r2SCAN predicts that EuCd (space group Pnma) has a bulk elastic modulus of 28 GPa. r2SCAN gives In4GaP5 (space group I-4) (on the lattice of In4GaAs5) a computed E_g (direct) of 0.575 eV. Measurements on unstrained Ga0.2In0.8P (alloy, F-43m) find a band gap of 1.54 eV (single crystal, 300 K, direct, absorption). PET-OMat-S (machine-learned potential) gives Mg₄PtRh (space group Cmmm, No. 65) a bulk elastic modulus of 64 GPa. HSE06 predicts that chalcopyrite AgGaTe₂ (uniaxial strain ∥ [110]: -0.5%) has an electron effective mass m* of 0.10 m_0. BEEF-vdW gives ordered Mo₀.₂₅W₀.₇₅Te₂ (space group P1̄, No. 2) a computed bandgap of 0.0 eV. PBEsol predicts that TaMnNiRh (space group I4̄m2, No. 119) (uniaxial strain ∥ [001]: +0.75%) has a magnetic moment of 0.0 μB per atom. SCAN predicts that MgZnSSe (space group R3m) (+2% biaxial strain in the (10-10) plane) has an average volume per atom of 23 Å³/atom. r2SCAN predicts that NiPd₂CuSn₄ (space group C2/m, No. 12) (uniaxial strain ∥ [001]: +2.4%) has a lattice parameter along the a axis of 12.82 Å, a unit-cell edge length b of 3.980 Å, a unit-cell edge length c of 7.204 Å, a D_calc of 8.844 g/cm3, an average nearest-neighbour interatomic distance of 2.605 Å and a minimum first-shell distance around Pd of 2.596 Å. GW (G₀W₀@PBE) gives scheelite CaWO₄ (uniaxial strain ∥ [001]: -1.5%) a computed bandgap of 6.0 eV. SG4 predicts that Cu₆Ge (space group R3̄m, No. 166) has a formation energy of 0.0 eV per atom. PBEsol gives RuZn (space group Pm3̄m, No. 221) a spin polarization P close to the Fermi level of -10.95 %. PET-OMat-S (machine-learned potential) gives Hf₃AlN (space group Cmcm, No. 63) a bulk elastic modulus of 146 GPa. When Hf3AlN (phase not stated) is measured, the bulk modulus is 149 GPa (ceramic). PBEsol predicts that AlGaTe2 (space group P4/nmm) (-1% biaxial strain in the (001) plane) has an average volume per atom of 24 Å³/atom. vdW-DF2 predicts that SO₂ (space group I4₁/amd, No. 141) has an average volume per atom of 13 Å³/atom. Experiment gives SO2 (Aea2) a volume of 18.45 Å³/atom (143 K, diffraction). SevenNet-l3i5 (machine-learned potential) gives Zr₂Pt₆B (space group Fm3̄m, No. 225) an elastic tensor component C11 of 244.4 GPa, an elastic tensor component C12 of 176.1 GPa and an elastic tensor component C44 of -189.2 GPa. PBEsol predicts that Mg₃BeZn₂S₆ (space group Cm, No. 8) has an average volume per atom of 20 Å³/atom. HSE06 gives Ag2MgCl2I2 (space group I4/mmm) (at 1.5 GPa) a lattice parameter along the a axis of 4.630 Å, a D_calc of 4.945 g/cm3, an average nearest-neighbour interatomic distance of 2.644 Å and a mean bond length between the Ag site and its 9 nearest neighbours of 3.428 Å. PBEsol predicts that Ga₃AsSb₂ (space group Cm, No. 8) has a lattice parameter along the a axis of 6.109 Å, a unit-cell edge length b of 5.383 Å, a unit-cell edge length c of 7.971 Å, a D_calc of 6.853 g/cm3, an average nearest-neighbour interatomic distance of 2.718 Å and an angle between the a and c axes of the conventional cell of 102.7 deg. SCAN+rVV10 predicts that La2Ni4ZnGa3 (space group P-4m2) (remark: doubtful: it includes the strain energy of another functional's geometry) has a formation energy of -0.5 eV per atom. HSE06+D3(BJ) gives La₂CF₂ (space group R3̄m, No. 166) a computed bandgap of 1.5 eV. PBEsol+U+SOC predicts that UCu₂As₂ (space group P3̄m1, No. 164) has an electronic density of states near the Fermi level (within about 0.2 eV) of 0.923 states/eV per atom, a highest spin magnetic moment among all atomic sites of 1.708 μ_B and a max. abs. orbital moment on a single atom of 2.302 μ_B. PBEsol gives Pb2ScBiO6 (space group R-3) (+0.75% uniaxial strain along [0001]) an average volume per atom of 14 Å³/atom. HSE06 predicts that LuCoAl₂ (space group Cmcm, No. 63) has an electronic density of states near the Fermi level (within about 0.2 eV) of 0.495 states/eV per atom. HSE06 gives Cs₅LiSbAs (space group R3m, No. 160) a D_calc of 4.069 g/cm3, an average nearest-neighbour interatomic distance of 3.340 Å, a lattice parameter along the a axis of 6.400 Å, a unit-cell edge length c of 29.96 Å and a mean first-shell distance ⟨R⟩ for the Cs site of 4.100 Å.